Task: estimate the WC result for a (10-10)-oriented TiNb2Zn6 surface in P6/mmm (film thickness 6.3 Å).
Answer: E_vac − E_F 4.46 eV

Q: What does DFT-r2SCAN give for the (001) surface of MnFe2 in Fmmm (17.9 Å film)?
A: The E_vac − E_F is 4.98 eV.

Q: What does DFT-r2SCAN give for a neutral iridium vacancy (V(Ir)) (site 1 of 2) in Ir3Rh5 in Pmm2 (supercell of 32 atoms)?
A: The electronic DOS in a window of about ±0.4 eV centered on the Fermi energy is 1.165 states/eV per atom.

Q: What does rVV10 give for a neutral titanium vacancy (V(Ti)) (site 2 of 2) in Ti6CuAl in P-6m2 (pure-element reservoirs, 24-atom supercell) (remark: doubtful: it includes the strain energy of another functional's geometry)?
A: The defect formation energy is 1.80 eV.

Q: What does DFT-PBEsol give for the (100) surface of Fe2NiGa in I4/mmm (3.5 Å film)?
A: The electronic DOS in a window of about ±0.2 eV centered on the Fermi energy is 1.017 states/eV per atom, the spin polarisation of the electronic states near the Fermi level is -54.02 % and the maximum site-projected spin moment is 2.526 μ_B.

Q: What does SevenNet-l3i5 (machine-learned potential) give for a neutral tellurium antisite on the iodine site (Te(I)) in Cs4TeHI in I4mm (pure-element reservoirs, 35-atom supercell)?
A: The defect formation energy is 1.50 eV.

Q: What does DFT-PBEsol give for CoNi2Sn4 in C2/m?
A: The bulk elastic modulus is 119 GPa.

Q: What does DFT-r2SCAN give for Al substituting for Ge (4-fold site) in Ca2Cu4PtGe3 in C222 (1 in 9)?
A: The electronic DOS in a window of about ±0.4 eV centered on the Fermi energy is 0.375 states/eV per atom.

Q: What does OFR2 give for a (110)-oriented LaPtAuGa2 surface in P4/nmm (film thickness 6.6 Å)?
A: The E_vac − E_F is 3.75 eV.

Q: What does DFT-r2SCAN give for a neutral bismuth antisite on the nickel site (Bi(Ni)) in AuNiBi2 in P-3m1 (supercell of 36 atoms)?
A: The electronic DOS in a window of about ±0.4 eV centered on the Fermi energy is 0.428 states/eV per atom.

Q: What does SevenNet-l3i5 (machine-learned potential) give for an oxygen dopant on a nitrogen site (O(N)) (site 2 of 6) in Hf6ZrCN6 in Cm (1 out of 18)?
A: The substitutional energy is -0.98 eV.

Task: estimate the WC result for a (100)-oriented Ba3In2Ge2 surface in Immm (film thickness 11.2 Å).
Answer: E_vac − E_F 2.60 eV

Task: estimate the DFT-HSE06 result for neutral interstitial scandium (Sc(i)) in Sc2Se in P-3m1 (27-atom simulation cell, Se-rich chemical potentials) (remark: doubtful: it includes the strain energy of another functional's geometry).
Answer: defect formation energy 3.83 eV

Task: estimate the r2SCAN+rVV10 result for a (001)-oriented Cu3ZnAl2 surface in Imma (film thickness 18.8 Å) (remark: doubtful: it includes the strain energy of another functional's geometry).
Answer: surface energy σ 1.34 J/m^2

Q: What does DFT-HSE06 give for an aluminum dopant on a gallium site (Al(Ga)) in Y2PdGa in P4/mmm (1 out of 8)?
A: The electronic DOS in a window of about ±0.4 eV centered on the Fermi energy is 0.458 states/eV per atom.

Task: estimate the DFT-r2SCAN result for Cr substituting for V in scheelite-type ScVO4 in I41/a (1 in 4) (remark: doubtful).
Answer: substitutional energy 2.58 eV

Task: estimate the rev-vdW-DF2 result for a phosphorus dopant on a boron site (P(B)) in RuB2 in Pmmn (1 out of 16).
Answer: electronic DOS in a window of about ±0.4 eV centered on the Fermi energy 0.285 states/eV per atom

Q: What does DFT-HSE06 give for a neutral aluminum vacancy (V(Al)) in CuInAl4O8 in F-43m (supercell of 28 atoms) (remark: doubtful)?
A: The theoretical largest energy gap near the Fermi level is 1.086 eV.

Q: What does DFT-HSE06 give for a neutral palladium antisite on the platinum site (Pd(Pt)) (site 3 of 5) in WPt14Pd in P4/mmm (supercell of 32 atoms)?
A: The electronic DOS in a window of about ±0.4 eV centered on the Fermi energy is 0.892 states/eV per atom.

Q: What does DFT-PBEsol give for a (11-20)-oriented Sr3Ni3Ga4 surface in R3m (film thickness 5.1 Å)?
A: The E_vac − E_F is 3.08 eV.

Task: estimate the DFT-PBEsol result for a (100)-oriented In3Ga2Te3Se2 surface in I4/mmm (film thickness 6.2 Å).
Answer: average nearest-neighbor distance 2.803 Å, film thickness (nucleus to nucleus) 4.620 Å and smallest interatomic separation 2.611 Å

Task: estimate the r2SCAN+D3(BJ) result for Ga3AlP2Sb2 in Pmm2 (remark: doubtful).
Answer: static dielectric constant ε_0 13.2

Q: What does optB86b-vdW give for a (110)-oriented Ru2NiAl2 surface in I4mm (film thickness 8.3 Å) (remark: doubtful: it includes the strain energy of another functional's geometry)?
A: The surface energy σ is 2.22 J/m^2.

Q: What does HSEsol give for a (110)-oriented VInF3 surface in C2/m (film thickness 11.1 Å)?
A: The maximum site-projected spin moment is 2.022 μ_B.

Experimentally, undoped Sr3Ti2O7 (I4/mmm) has a band gap of 3.44 eV (powder, 295 K, diffuse reflectance).
Task: estimate the DFT-HSE06 result for a silver dopant on a titanium site (Ag(Ti)) in n = 2 Ruddlesden–Popper Sr3Ti2O7 (Ag doping level: 10%) (remark: doubtful).
Answer: theoretical largest energy gap near the Fermi level 1.785 eV and net spin magnetic moment per cell 1 μ_B

Task: estimate the r2SCAN+D3(BJ) result for an arsenic dopant on a nitrogen site (As(N)) in Ba3NF3 in P21/m (1 out of 4).
Answer: substitutional energy -0.40 eV

Task: estimate the r2SCAN+rVV10 result for a (100)-oriented AgInSe2 surface in Pna21 (film thickness 14.6 Å).
Answer: electron affinity (EA) 4.87 eV

Task: estimate the DFT-PBEsol result for a (110)-oriented TiVO4 surface in C2221 (film thickness 4.6 Å).
Answer: maximum site-projected spin moment 0.719 μ_B

Task: estimate the DFT-r2SCAN result for a niobium dopant on a tantalum site (Nb(Ta)) in TaTe4 in P4/mcc (1 out of 8).
Answer: lattice parameter along the a axis 6.626 Å, unit-cell edge length c 6.927 Å, ⟨d⟩ from the doped site to its 8 NNs 2.903 Å and relative variation of the volume per atom 0.008 %

Q: What does DFT-HSE06 give for a neutral sulfur vacancy (V(S)) (site 3 of 3) in W3MoS6Se2 in P-6m2 (supercell of 36 atoms)?
A: The theoretical largest energy gap near the Fermi level is 0.360 eV and the theoretical HOMO-LUMO energy gap ΔE_HL is 0.051 eV.

Q: What does r2SCAN+SOC give for a neutral zirconium antisite on the magnesium site (Zr(Mg)) in MgZr3Ti2 in P4/mmm (supercell of 24 atoms)?
A: The electronic DOS in a window of about ±0.4 eV centered on the Fermi energy is 1.192 states/eV per atom.

Q: What does DFT-HSE06 give for Mg2SnO4 in Pbam?
A: The volume is 11.1 Å^3/atom.